Benchmark for C6H11Cl5OZr (P-1)

Volume. Calculations give 13.24 Å³/atom with r²SCAN+rVV10. Experiment gives 13.73 Å³/atom (123 K, diffraction).